Q: What does PBEsol give for silicon-site indium (InSi) in Sn3SiGe4 (space group P3m1) (1/4 substitution)?
A: The substitutional energy is -0.07 eV.

Q: What does PBE give for the Cs3HBr2 (11-20) surface (space group P-6m2) (slab thickness = 9.8 Å)?
A: The electron affinity χ is 1.28 eV.

Task: estimate the HSE06@PBE result for IGZO (space group R3m).
Answer: computed largest gap near EF 3.085 eV and computed energy gap between occupied and unoccupied states 3.085 eV
Experiment gives InGaZnO4 (R-3m) a band gap of 3.27 eV (powder, optical gap).

Q: What does PBEsol give for the (10-10) surface of TiNb3Ru6Al2 (space group P-3m1) (3.8 Å film)?
A: The surface energy per unit area is 2.94 J/m^2.